At the r2SCAN+rVV10 level, LiGaI3 (C2/m) shows a formation energy of -0.88 eV per atom.
According to DFT (r2SCAN), MgZr5Cu2 (P4/mmm) has a formation energy of -0.03 eV per atom.
At the r2SCAN+D4 level, GeSiF8 (I41/a) shows a formation energy of -2.97 eV per atom.
According to r2SCAN+U, NaMnPd2O6 (Cmcm) has a formation energy of -1.18 eV per atom.
At the DFT-PBE level, NiPt (Pnma) shows a formation energy of -0.04 eV per atom. As measured, NiPt (P4/mmm) has a formation enthalpy of -19 kJ/mol (298 K, calorimetry).
At the DFT (r2SCAN) level, Ba3Nb4O13 (I4/mmm) shows a formation energy of -3.05 eV per atom.
At the r2SCAN+U level, NiFe2TcO6 (Pc) shows a formation energy of -1.58 eV per atom.
According to r2SCAN+rVV10, TlSrI3 (Pnma) has a formation energy of -1.44 eV per atom.
According to DFT (r2SCAN), KNiO2 (C2/c) has a formation energy of -1.32 eV per atom.
According to r2SCAN+rVV10, Li2TiS3 (C2/m) has a formation energy of -1.57 eV per atom.
At the DFT-PBE level, NiTa2O6 (Immm) (spin-paired calculation) shows a formation energy of -2.29 eV per atom.
At the DFT (r2SCAN) level, beta-Ca2SiO4 shows a formation energy of -3.31 eV per atom. In the lab, it shows a formation enthalpy of -2307 kJ/mol, or -3.4158 eV/atom (larnite, 298 K).